formula, symmetry, case, theory, remark, result, lab value
Zr3BC3, "P4/mmm, tetragonal", -, HISS, without LO-TO splitting, top zone-centre optical mode 1307 cm⁻¹, -
K2LuGaO4, "P2/m, monoclinic", in the K2LuInO4 lattice, optB88-vdW, -, calculated VBM–CBM gap 1.7 eV, -
HfAuAl, "F-43m, cubic", "(001) in-plane biaxial strain of +1%, no out-of-plane cell relaxation", HSE06, -, calculated VBM–CBM gap 0.9 eV, -
Hf2MoN3, "Immm, orthorhombic", -, PET-OMAD-S (machine-learned potential), -, lowest Γ-point phonon frequency excluding acoustic modes (imaginary reported as negative) -84.61 cm⁻¹, -
Zn6TiO8, Fm-3m, "+1.5% uniaxial strain along [111], other dimensions held", r2SCAN+D3(BJ)-ATM, -, "orientationally averaged electronic relative permittivity εr,∞ 4.726; long-wavelength refractive index n∞ averaged over polarisation directions 2.174; Δn (ne − no) 0.011", -
ScNbO4, "C2/c, monoclinic", -, r2SCAN, -, "lowest Γ-point phonon frequency excluding acoustic modes (imaginary reported as negative) 121.8 cm⁻¹; orientationally averaged electronic relative permittivity εr,∞ 5.158; long-wavelength refractive index n∞ averaged over polarisation directions 2.271", -
MgAg2SnSe4, "I-42m, tetragonal", +0.5% (100) biaxial strain, rMS-RPBEl, -, calculated VBM–CBM gap 0.2 eV, -
SnBr2, C2/m, -1.5% uniaxial strain along [100], mBEEF, -, calculated VBM–CBM gap 2.2 eV, "unstrained SnBr2 (Pnma): band gap 3.4 eV (powder, 300 K, diffuse reflectance)"